Calculated properties

In the lab, ThSb (Fm-3m) shows a volume of 31.52 Å³/atom (diffraction). Calculations on NaCl-type ThSb with r2SCAN yield an atomic volume of 32.4 Å^3/atom.
With SevenNet-l3i5 (machine-learned potential), we obtain for the (100) surface of BaZnOS in Cmcm (3.9 Å film) a specific surface energy of 0.36 J m-2.
Calculations on the (11-20) surface of PbSnSTe in R3m (8.8 Å film) with PBE yield an E_vac − E_CBM of 3.59 eV.
Calculations on the (001) surface of Ta2TiC3 in Immm, No. 71 (4.7 Å thick film) with PBEsol yield a specific surface energy of 4.24 J m-2.
With PET-OMat-S (machine-learned potential), we obtain for the (110) surface of CuSn4 in Ccce, No. 68 (8.3 Å thick film) a specific surface energy of 0.41 J m-2.
With PBEsol, we obtain for La8SnPb5 in I-4, No. 82 an atomic volume of 33.1 Å^3/atom.
With PBE0@PBE, we obtain for the (010) surface of Ta2O5 in Pmmn, No. 59 (13.1 Å thick film) an IP of 7.23 eV.
With PBE+D3(BJ), we obtain for 2H-WSSe an atomic volume of 18.5 Å^3/atom.
Calculations on the (11-20) surface of Ga3Al2P5 in R3m (7.8 Å film) with optB88-vdW (remark: doubtful: it includes the strain energy of another functional's geometry) yield a specific surface energy of 1.00 J m-2.
Calculations on the (100) surface of RuIr6 in C2/m, No. 12 (12.7 Å thick film) with PBEsol yield a mean nearest-neighbour distance of 2.634 angstrom, a slab thickness between the outermost nuclei of 11.74 angstrom and a shortest interatomic distance of 2.554 angstrom.
Calculations on a neutral Cu interstitial in Ga2TeSe in P63mc (72-atom cell, from the pure elements) with r2SCAN+D3(BJ) (remark: doubtful) yield a formation energy E_f of 1.61 eV.
Calculations on tin replacing antimony (next to 1 Al and 3 In) in ordered In0.4Al0.6Sb0.4As0.6 in Cm, No. 8 (1/6 substitution) with r2SCAN yield a unit-cell parameter a of 7.347 angstrom, a lattice parameter b of 4.246 angstrom, a lattice parameter c of 17.79 angstrom, a ⟨d_NN⟩ (dopant site, 4-fold coordination) of 2.702 angstrom and a relative change in volume per atom of -0.267 %.